Simulation summary

Compound	Space group	Case	lab value	Method	Remark	Cell volume per atom [Å^3/atom]
Al2TaTi	P3m1	(0001) biaxial strain, ε = +1.2%	-	DFT (PBE)	-	17.5
SnIn5	C2/m	(010) biaxial strain, ε = +0.75%	-	DFT (PBE)	-	28.1
ZnHg2Cd2Te5	R3m	-	-	Stillinger-Weber (force field)	-	32.6
Al2TiLa3O9	P4/mmm	-	-	SevenNet-l3i5 (machine-learned potential)	-	11.6
SnZrHf2O8	P1	uniaxial strain ε = +2.4% along [001]	-	DFT (PBEsol)	-	11.7
Cr2Ba2SiO7	P2_1	-	-	PBE+U	-	16.3
Ta2NbSi6	C222	-	-	MACE-MPA-0 (machine-learned potential)	-	14.5
Zn4SnSiO8	I-4	-	-	MACE-MPA-0 (machine-learned potential)	-	12.9
FeSi-type manganese monosilicide	-	(001) biaxial strain, ε = -1%	unstrained MnSi (P213): volume = 11.82 Å³/atom (diffraction)	PET-OMat-S (machine-learned potential)	-	11.4
ordered Si0.5Ge0.5	Cm	(010) biaxial strain, ε = -0.8%	-	DFT (PBE)	-	21.8
TiWSi2	Pmc2_1	-	-	DFT (PBEsol)	-	14.2
CsTlCl3 (cesium thallium trichloride)	Fm-3m	uniaxial strain ε = +2% along [111]	-	DFT (PBE)	-	36.5
Ru2SrBaO6	Amm2	-	-	revPBE	-	13.2
V3SnO4F6	Fm-3m	-	-	PBE+U	-	10.1
ordered Ga0.5Al0.5Sb	Pm	uniaxial strain ε = +1.6% along [010]	-	DFT (PBEsol)	-	29.2
anatase-type zirconia	-	(001) biaxial strain, ε = +1.5%	unstrained ZrO2 (P21/c): volume = 11.70 Å³/atom (diffraction)	SCAN	-	14.5
Sn2CuAuNi4	R-3m	-	-	DFT (PBEsol)	-	13.5
Ni2Fe2O	Cmmm	-	-	DFT (PBEsol)	-	10.6
ordered In0.2Ga0.8N	R3m	-	-	PET-OMat-S (machine-learned potential)	-	12.6
Y2ZrO5	C2/c	+2.25% biaxial strain in the (001) plane	-	DFT (PBE)	-	14.8
Ta5NbC6	Pmmm	-	-	DFT (PBE)	-	11.2
Ta3V3Ga5	P63/mmc	-	-	DFT (PBE)	-	16.2
4H-copper	P6_3/mmc	-	Cu (Fm-3m): volume = 11.58 Å³/atom (diffraction)	MACE-MPA-0 (machine-learned potential)	-	12.0
GaAlIn2P2As2	Fmm2	-	-	DFT (PBEsol)	-	24.0
PbTaTe3	P63/mmc	at 1 GPa	-	SevenNet-0 (machine-learned potential)	doubtful: it relaxed to a cell whose proportions differ from the given one's by over 8%	29.5
BiTaSc2O8	I-4	-	-	DFT (PBEsol)	-	11.2
GaSc3O6	R3	+1% biaxial strain in the (0001) plane	-	optB88-vdW	-	11.5
ordered Hf0.5Zr0.5O2	Pc	(001) biaxial strain, ε = -0.8%	-	PET-OMAD-S (machine-learned potential)	-	10.9
AlTi4SiC2	Pm	pressurized to 10 GPa	-	DFT (PBE)	-	12.7
zinc-blende gallium bismuthide	-	-	-	DFT-LDA	-	30.8
Si11C	Pm	+1% biaxial strain in the (001) plane	-	r2SCAN meta-GGA	-	18.6
Mg2AsCl	R3m	-	-	PBE+D3	-	26.0